SnTe (Cmcm) | r2SCAN+rVV10 | B$_0$: 30 GPa; vs experiment: SnTe (Fm-3m): bulk modulus 37.8 GPa (isotropic average of measured elastic constants)
MgAg$_2$Hg (I-4m2) | DFT (r2SCAN) | B$_0$: 80 GPa